{"compound": "In2Zn3S6", "space_group": "#156", "system": "uniaxial strain ∥ [1-100]: +2.25%", "method": "r2SCAN+D3(BJ)", "atomic volume [A^3/atom]": 21.4, "experiment": "unstrained In2Zn3S6 (P3m1): volume 22.29 Å³/atom (diffraction)"}
{"compound": "AlGa2LuO6", "space_group": "#146", "method": "PBEsol", "effective mass of electrons [mₑ]": 0.31}
{"compound": "ordered Ga0.5Al0.5Sb", "space_group": "#156", "method": "PBE", "remark": "doubtful: the gap is so narrow that the bands may be crossed or inverted", "calculated minimum direct band gap [eV]": 0.063}
{"compound": "ordered Sn0.5Si0.5SSe", "system": "2D sheet", "method": "PBE", "remark": "doubtful", "conduction band minimum below the vacuum level [eV]": 5.85}